| Crystal | Space group | Case | Method | Remark | Result | measured |
|---|---|---|---|---|---|---|
| In6Si5 | R-3c | - | PET-MAD-S 1.6 (machine-learned potential) | - | shear modulus (Hill average) 27.75 GPa; Young's modulus (Hill average) 71.95 GPa; elastic constant C11 92.50 GPa; elastic constant C12 41.69 GPa; elastic constant C13 37.65 GPa; elastic constant C33 111.6 GPa | - |
| antiperovskite InSc3N | Pm-3m | uniaxial strain ε = -1% along [111] | PET-MAD-S 1.6 (machine-learned potential) | - | volume 17.6 Å³/atom | unstrained InSc3N (Pm-3m): volume 17.60 Å³/atom (diffraction) |
| Nb2SrBa3O9 | P-3m1 | uniaxial ε_[11-20] = +3%, ε⊥ = 0 | evGW0@r²SCAN | - | calculated band gap 4.78 eV | - |
| half-Heusler PtScSb | - | - | PBEsol | - | hole mass (harmonic mean over directions) 0.226 m_e | - |
| AlYO3 | R-3 | - | r²SCAN+D3(BJ)-ATM | - | mean electron mass 2.12 m_e | - |
| InAuPd2 | P4/mmm | - | PBEsol | - | energy of formation -0.46 eV/atom | - |
| Sb2O3 | P21/c | - | PBEsol | - | static permittivity 22.4 | Sb2O3 (phase not stated): static permittivity 12.8 (298 K, at 1.5-2 kHz) |
| AlInLi2Se4 | I-4 | - | PBEsol | - | hole mass (harmonic mean over directions) 0.579 m_e; shear modulus (Hill average) 15.04 GPa; Young's modulus (Hill average) 39.62 GPa; elastic constant C11 48.23 GPa; elastic constant C12 25.86 GPa | - |
| Ag2Lu2Sr3O5Se2 | I4/mmm | - | TASK | - | mean electron mass 0.47 m_e | - |
| SnIrHf | F-43m | - | LDA | without LO-TO splitting | top optical phonon 162 cm-1 | - |
| Pt2Ni | I4/mmm | - | PET-OMat-S (machine-learned potential) | - | volume 14.1 Å³/atom | - |
| BaSiF6 | R-3 | - | r²SCAN | - | static permittivity 9.2 | - |